First-principles data

We ran MACE-MPA-0 (machine-learned potential) on tetragonal Sn<sub>6</sub>Co<sub>4</sub>Y (001) (I-42m, #121) (slab thickness = 9.3 Å) and found that its surface energy γ is 1.01 J m⁻². When monoclinic Al<sub>2</sub>Ti<sub>8</sub>CN<sub>3</sub>O<sub>2</sub> (Cm, #8) is calculated with PBEsol, the atomic volume is 11.3 Å³/atom. When Pt substituting for Ni in Ti4Ni2O (Fd-3m) (1 in 8) is calculated with PBEsol, the ΔE<sub>sub</sub> is -1.07 eV. When tetragonal CuCo<sub>2</sub>Zr<sub>2</sub> (100) (P4/mbm, #127) (slab thickness = 13.2 Å) is calculated with r2SCAN, the density of states N(E) averaged over approximately E<sub>F</sub> ± 0.2 eV is 1.013 states/eV per atom. We ran r2SCAN on monoclinic Bi<sub>2</sub>SnAs<sub>2</sub>S<sub>7</sub> (Cm, #8) (remark: doubtful: it includes the strain energy of another functional's geometry) and found that its mixing energy relative to SnBi<sub>4</sub>S<sub>7</sub> and SnAs<sub>4</sub>S<sub>7</sub> in the Cm structure is 5.005 meV atom⁻¹. We ran r2SCAN on orthorhombic ZnHgCd<sub>2</sub>Te<sub>4</sub> (Amm2, #38) and found that its atomic volume is 33.6 Å³/atom. When YRh4Ge2 (P42/mnm) is calculated with r2SCAN, the density of states N(E) averaged over approximately E<sub>F</sub> ± 0.4 eV is 0.628 states/eV per atom. When a neutral sulfur-on-germanium antisite in orthorhombic RhAgGeS<sub>4</sub> (Imma, #74) (28-atom cell, chemical potentials of the pure elements) is calculated with r2SCAN, the defect formation enthalpy ΔH<sub>f</sub> is 2.92 eV. We ran r2SCAN on a neutral Br vacancy (site 1 of 2) in Na2AgSbBr6 (R3) (40-atom cell) and found that its net spin magnetic moment per cell is 1 Bohr magnetons and its largest single-site spin moment (m<sub>max</sub>) is 0.429 Bohr magnetons. When tetragonal rubidium calcium trifluoride (P4/mbm, #127) is calculated with PET-MAD-S 1.6 (machine-learned potential), the atomic volume is 17.5 Å³/atom. Experimentally, RbCaF3 (Pm-3m) has a volume of 17.56 Å³/atom (diffraction). When Ir substituting for Ti in Ti3Pt (Pm-3n) (1 in 24) is calculated with BLYP (remark: doubtful: it includes the strain energy of another functional's geometry), the ΔE<sub>sub</sub> is -1.28 eV. When rhombohedral InKSbH (11-20) (R3m, #160) (slab thickness = 6.8 Å) is calculated with HSE06, the ionization energy is 4.16 eV. When a neutral copper-on-palladium antisite (next to 3 Cu, 5 In and 3 Ni) in trigonal In<sub>2</sub>CuNiPd (P3m1, #156) (30-atom cell, chemical potentials of the pure elements) is calculated with LDA (remark: doubtful: it includes the strain energy of another functional's geometry), the defect formation enthalpy ΔH<sub>f</sub> is 0.84 eV. We ran PBEsol on orthorhombic ordered W<sub>0.2</sub>Mo<sub>0.8</sub>Ge<sub>2</sub> (Fmmm, #69) and found that its E<sub>f</sub> is -0.20 eV/atom. We ran BEEF-vdW on a neutral vacancy on the selenium sublattice (site 4 of 4) in trigonal In<sub>8</sub>Te<sub>3</sub>Se<sub>4</sub>S (P3m1, #156) (48-atom cell, chemical potentials of the pure elements) (remark: doubtful: it includes the strain energy of another functional's geometry) and found that its defect formation enthalpy ΔH<sub>f</sub> is 2.02 eV. We ran PBEsol on niobium-site gold in fergusonite lutetium orthoniobate (C2/c, #15) (site fraction 1/4) and found that its computed largest gap near E<sub>F</sub> is 1.460 eV and its computed E<sub>gap</sub> (HOMO-LUMO) is 1.460 eV.